DFT results

Within HSE, Hf3Zr3RuS [P1] is found to have a calculated VBM–CBM gap of 0.0 eV. Within r²SCAN, a neutral vacancy on the Co sublattice (V_{Co}) (site 3 of 4) in Co8 Ni1 Zr3 [Cm] (36-atom host supercell) is found to have an electronic density of states near the Fermi level (within about 0.4 eV) of 0.985 states/eV per atom, a near-EF spin polarization of -45.04 %, a net μ_spin per cell of 28.78 μ_B and a maximum local spin moment of 1.756 μ_B. Within PET-MAD-S 1.6 (machine-learned potential), Tl replacing Al (Tl_{Al}) in Al2 Ga1 Y1 [P4/mmm] (substitution level 1/16) is found to have an energy of substitution of 0.4 eV. Within r²SCAN, In replacing Al (In_{Al}) (next to 4 As) in Al3 As2 Ga1 P2 [P-4m2] (substitution level 1/12) is found to have an a-axis lattice constant of 3.956 Å, a unit-cell parameter c of 11.19 Å, a doped-site bond distance d_avg, averaged over the 4 nearest neighbours of 2.586 Å and a relative variation of the volume per atom of 1.344 %. Within r²SCAN, Mn2 Se4 Ti1 [Cm] is found to have an electronic density of states near the Fermi level (within about 0.2 eV) of 0.271 states/eV per atom, a near-EF spin polarization of 87.17 % and a maximum local spin moment of 4.430 μ_B. Within r2SCAN+D3(BJ), 1T-ZrS2 is found to have an a-axis lattice constant of 3.671 Å, a unit-cell parameter c of 5.844 Å, a mass per unit volume of 3.783 g/cm3, a nearest-neighbor distance averaged over all atoms of 2.563 Å and an average distance from Zr to its 6 nearest neighbors of 2.563 Å. In the lab, it shows a = 3.68, c = 5.85 Å (CdI2 type) and a density of 3.87 g/cm³ (hexagonal). A slab model of the (110) surface of Al1 Cu1 Pd1 Zn1 (thickness ≈ 11 Å) was studied in DFT-LDA, where its electronic density of states near the Fermi level (within about 0.2 eV) equals 0.323 states/eV per atom. Sb substituting for Se (site 2 of 5) in Nb2Mo2S3Se5 [P3m1] (1 in 15) was studied in rVV10, where its energy of substitution equals 1.7 eV. Within r²SCAN, the (11-20) surface of LiGeBiTe3 [P3m1] (6.4 Å film) is found to have an E_vac − E_VBM of 5.0 eV. Within vdW-DF-cx, a neutral vacancy on the Zr sublattice (V_{Zr}) in Hf3 N8 Ta1 Zr3 [R-3m] (30-atom host supercell) is found to have an electronic density of states near the Fermi level (within about 0.4 eV) of 0.203 states/eV per atom. Within MACE-MPA-0 (machine-learned potential), Cl1 H2 Nd1 O2 [P21/m] is found to have a volume per atom of 13 Å³ per atom. Experiment gives Cl1 H2 Nd1 O2 (P21/m) a volume of 12.58 Å³/atom (diffraction). a (100)-oriented Ag4 Mg2 Sr1 surface [I4/mmm] (slab thickness = 14.3 Å) was studied in HISS, where its calculated VBM–CBM gap equals 0.0 eV. As substituting for P in BaSiP2O8 [C2/m] (1 in 8) was studied in PBEsol+D3(BJ) (remark: doubtful: it includes the strain energy of another functional's geometry), where its energy of substitution equals 4.4 eV. a (100)-oriented O1 V1 surface [P4/nmm] (slab thickness = 9.8 Å) was studied in WC, where its workfunction equals 3.1 eV. Within r2SCAN+SOC, W2RuIr4Cu [P3m1] is found to have a calculated VBM–CBM gap of 0.0 eV. Within GGA-PBEsol, Co replacing Fe (Co_{Fe}) (next to 8 Ni and 4 Pt) in Fe3 Ni7 Pt2 [P-4m2] (doped with 8.33% cobalt) is found to have an electronic density of states near the Fermi level (within about 0.4 eV) of 0.962 states/eV per atom, a near-EF spin polarization of -57.71 %, a net μ_spin per cell of 54.97 μ_B and a maximum local spin moment of 2.984 μ_B.